Simulation summary

GGA-PBEsol predicts that Ti replacing Ta in CaTaFe₄ in F4̄3m (on 1 of 4 sublattice sites) (remark: doubtful) has a density of states within about 0.4 eV of the Fermi energy of 0.829 states/eV per atom, a DOS spin polarization near E_F of -0.78 %, a total spin magnetic moment of the cell of 22.35 Bohr magnetons and a largest atomic spin magnetic moment of 1.691 Bohr magnetons. PET-MAD-S 1.6 (machine-learned potential) predicts that Hf replacing Nb in rocksalt NbC (on 1 of 16 sublattice sites) has an energy of substitution of -1.2 eV. MACE-MPA-0 (machine-learned potential) gives NiTeSe in P3m1 an average volume per atom of 21 Å3/atom. WC gives a (100)-oriented film of In₂AlN₃ (around 10 Å in thickness, indices relative to the ordered structure's axes, outermost In exchanged for Ga) an ionization energy of 5.6 eV. LDA predicts that an isolated sheet of ZrTiSe₂Te₂ in Pm (1-layer slab) (remark: doubtful) has a density of states within about 0.2 eV of the Fermi energy of 0.298 states/eV per atom. GGA-PBE gives the (100) surface plane of Zr₂N in P4₂/mnm (8.1 Å slab) a work function of 2.5 eV. HSE06@PBE predicts that the (111) surface plane of Si-I (H-capped slab of thickness 18.8 Å) has a calculated lowest direct bandgap of 2.352 eV. Experiment gives bulk Si (Fd-3m) a smallest direct gap of 3.4 eV (300 K). r²SCAN predicts that a sheet of Sn6MgZnO8 (remark: doubtful) has an electron affinity of 2.0 eV. GGA-PBEsol gives NbWO₄ in P4̄2₁m an E_f of -2.3 eV atom⁻¹. GGA-PBEsol predicts that HFeSe₂ in Pnma has a density of states within about 0.4 eV of the Fermi energy of 0.625 states/eV per atom. rev-vdW-DF2 predicts that BaSrZr₂O₆ in Amm2 (remark: doubtful: it includes the strain energy of another functional's geometry) has an E_f of -3.5 eV atom⁻¹. RPBE predicts that the (110) surface plane of ZrTiSi₄ in F222 (4.3 Å slab) has a density of states within about 0.2 eV of the Fermi energy of 0.450 states/eV per atom. r²SCAN predicts that L12 Pt₃Cd has a length of lattice vector a of 4.012 Å. Experiment gives it a = 3.977 Å (α', ordered Cu3Au type). LDA predicts that an isolated sheet of ZnCd₃Se₄ in I4̄2m (1-layer slab) has an electron affinity of 4.2 eV. GGA-PBEsol gives Sb replacing Ge in GeSi₇ in R3 (on 1 of 4 sublattice sites) an energy of substitution of 0.6 eV. PBE0 gives NaI₃O₈ in P4̄ a calculated band gap of 5.2 eV. GGA-PBEsol predicts that K3CoF6 in Fm-3m has a length of lattice vector a of 8.726 Å, a mass density of 2.901 g/cm^3, a mean nearest-neighbour (NN) spacing of 2.203 Å and a K–neighbour distance averaged over the 6 closest atoms of 2.882 Å. Experiment gives it a = 8.55 Å (cubic) and a density of 3.11 g/cm³ (cubic). GGA-PBE predicts that the (001) surface plane of Ni in Fm3̄m (5.3 Å slab) (remark: doubtful) has an electronic density of states at the Fermi level N(E_F) of 1.687 states/eV per atom. GGA-PBE predicts that the (110) surface of Rh in Fm-3m (8.0 Å film) has a work function of 4.2 eV. In the lab, it shows a work function of 4.8 eV ((110) face). GGA-PBE predicts that SnGe₂N₄ in Imma has a calculated widest band gap in the vicinity of the Fermi level of 0.753 eV and a calculated E_LUMO − E_HOMO of 0.753 eV. GGA-PBE predicts that the (101) surface plane of LaRu₂Si₂ in I4/mmm (7.8 Å slab) has a mean nearest-neighbour (NN) spacing of 2.521 Å, a separation of the film's two opposite outermost atomic planes of 6.561 Å and a minimum interatomic distance of 2.336 Å. PBEsol+D3(BJ) gives a sheet of PbI2 in P63mc (4 layers) an electron affinity of 4.0 eV. r²SCAN gives Ta2PbSiGe4 in P-42m an average volume per atom of 26 Å3/atom. GGA-PBE gives the (0001) surface of ilmenite-type ZnTiO3 in R-3 (4.7 Å film) an ionization energy of 6.0 eV.